Simulation summary

Q: What does DFT (r2SCAN) give for AgBC4P4 in P-43m?
A: The heat of formation is 0.95 eV atom⁻¹.

Q: What does DFT (r2SCAN) give for tetragonal AgInSe2?
A: The lattice constant a is 6.151 angstrom, the unit cell dimension c is 11.87 angstrom, the mass per unit volume is 5.627 g/cc and the average nearest-neighbour interatomic distance is 2.621 angstrom.
Experiment gives it a = 6.104, c = 11.712 Å (diffraction) and a density of 5.8 g/cm³ (chalcopyrite).